Experiment gives MgZnO2 (alloy, P63mc) a band gap of 4.5 eV (film). GW (G0W0 from PBE) gives MgZnO2 in Pmn21 a calculated smallest valence-to-conduction band gap at the same k-point of 3.408 eV.